Simulation summary

Crystal & Symmetry & Case & lab value & Theory & Remark & Result \\
\hline
Mg2CdO3 & I4/mmm & - & - & r2SCAN & - & formation energy from the elements -2.3 eV per atom \\
AlTl3Ca2 & Cm & - & - & r2SCAN & without LO-TO splitting & highest phonon wavenumber at q = 0 (without LO–TO splitting) 238 1/cm \\
Ba4AsSbBr2 & P2/m & - & - & r2SCAN+D4 & doubtful & mh* (harmonic average over directions) 0.826 m₀ \\
α-vanadium pentoxide & - & +1.5% biaxial strain parallel to (100) & V2O5 (Pmmn): a = 11.493, b = 3.562, c = 4.369 Å (powder X-ray diffraction, on the paper's own axes); unstrained V2O5 (orthorhombic, Pmmn): density = 3.35 g/cm³ & r2SCAN & - & a 3.508 Å; b lattice parameter 11.69 Å; cell parameter along the c axis 4.443 Å; ρ_calc 3.315 g/cc; average nearest-neighbor distance 1.686 Å; minimum first-shell coordination distance d_min of V 1.573 Å \\
SnTiPb2O6 & P4mm & - & - & HSE06 & - & calculated bandgap 2.9 eV \\
Al2Ag2Se3Te & C2 & -2% biaxial strain parallel to (001) & - & LDA & - & calculated bandgap 1.2 eV \\
Zn3Cd3S5Te & P3m1 & - & - & PBEsol & - & bulk modulus 61 GPa \\
B2PSb & R3m & - & - & PET-OMAD-S (machine-learned potential) & - & average volume per atom 15 A^3/atom \\
Pd2NiIr3Sc6 & Cmmm & - & - & r2SCAN & - & average DOS within approximately ±0.4 eV of the Fermi level 0.505 states/eV per atom; highest Γ-point phonon frequency of the simulation cell 319.0 1/cm; formation energy referenced to the P4/mmm phases of Sc2IrPd and Sc2IrNi 6.736 meV per atom \\
SnPb5S4Se2 & P-3m1 & - & - & LC-ωPBE & - & calculated bandgap 4.3 eV \\
SnAg2Y2 & P2/m & - & - & r2SCAN & - & calculated bandgap 0.0 eV \\
Ag5La & F-43m & - & - & PBEsol & - & average DOS within approximately ±0.2 eV of the Fermi level 0.540 states/eV per atom; modulus of rigidity (Hill average) 29.34 GPa; aggregate Young's modulus Y (VRH) 79.88 GPa; C11 132.5 GPa; C12 77.51 GPa; C44 30.65 GPa \\
LuLaS3 & Pnma & - & - & HSE06 & - & lowest zone-center optical phonon frequency (negative if imaginary) 32.65 1/cm \\
Ag8B3C & Pm-3m & - & - & mBEEF & - & formation energy from the elements 1.0 eV per atom \\
RuPbTeO6 & P312 & under 5 GPa & - & PBEsol & - & average volume per atom 13 A^3/atom \\
CuRuRhTa & F-43m & - & - & PBEsol & without LO-TO splitting & highest phonon wavenumber at q = 0 (without LO–TO splitting) 203 1/cm \\
Pb3SnIr2 & Pn-3m & - & - & r2SCAN & - & highest Γ-point phonon frequency of the simulation cell 135.1 1/cm; formation energy referenced to the Fm-3m phases of IrSn2 and IrPb2 25.90 meV per atom \\
germanium disulfide (GeS2) & I-42d & - & - & r2SCAN & without LO-TO splitting & highest phonon wavenumber at q = 0 (without LO–TO splitting) 404 1/cm \\
RuPdCaGe2 & I-4m2 & - & - & PBEsol & - & C33 172.8 GPa; C44 54.43 GPa; νH 0.277; longitudinal wave velocity of the polycrystalline aggregate 5.114 km s⁻¹; transverse sound velocity vt of the polycrystalline aggregate 2.841 km s⁻¹; θD^el 360.7 K \\
CuLaS2 & Pmma & - & - & MS0 & - & formation energy from the elements -1.4 eV per atom \\
BAl4N2As3 & I-4m2 & - & - & r2SCAN & - & average volume per atom 15 A^3/atom \\
In2GaLaO6 & R-3 & - & - & optPBE-vdW & - & modulus of rigidity (Hill average) 52.77 GPa; aggregate Young's modulus Y (VRH) 137.8 GPa; C11 225.7 GPa; C12 94.80 GPa; C13 64.15 GPa \\
HgMgSe2 & I-42d & - & - & LDA & - & lowest zone-center optical phonon frequency (negative if imaginary) 17.25 1/cm \\
Rb4H2ClBr & P2/m & under 6 GPa & - & HSE06+BSE & - & exciton binding energy (lowest direct state) 0.733 eV; E_opt (first bright exciton) 4.200 eV; refractive index at 589 nm including excitonic effects 1.864 \\
CoRh2Zn & Cmmm & on the lattice of IrRh2Zn & - & HSE06 & doubtful; without LO-TO splitting & highest phonon wavenumber at q = 0 (without LO–TO splitting) 242 1/cm \\
FeLaSi3 & Fmm2 & - & - & PBEsol+DMFT & - & largest long-lived d-shell local moment in the paramagnetic state 0.174 Bohr magnetons; largest instantaneous d-shell magnetic moment 1.640 Bohr magnetons; m*/m_band 1.191 \\
HgWO4 & C2/c & - & a = 11.361, b = 6.013, c = 5.148 Å (neutron powder diffraction, on the paper's own axes) & r2SCAN & doubtful: two programs disagree under PBEsol & a 11.38 Å \\
Sb2S2Se & R-3m & - & Sb2S2Se (alloy, Pnma): band gap = 1.42 eV (film, optical transmission) & HSE06+D3 & - & calculated bandgap 1.0 eV \\
Cd3HgSn4S4 & Cm & +2% uniaxial strain along [001] & - & vdW-DF-cx & - & average DOS within approximately ±0.4 eV of the Fermi level 0.233 states/eV per atom \\
SnCuPdSc & F-43m & - & - & MS-PBEl & - & calculated bandgap 0.0 eV \\
VMoWC3 & P-6 & - & - & revTPSS & doubtful: it includes the strain energy of another functional's geometry & formation energy from the elements -0.2 eV per atom \\
Re3Se4Te2 & P-3m1 & - & - & PBEsol+SOC & - & average DOS within approximately ±0.2 eV of the Fermi level 1.062 states/eV per atom; maximum magnitude of the site-projected orbital moment 0.253 Bohr magnetons \\